Calculated properties

MnDy2BaO5 (Pnma) by r2SCAN+U → volume 14.1 A^3/atom [measured: volume = 14.22 Å³/atom (diffraction)]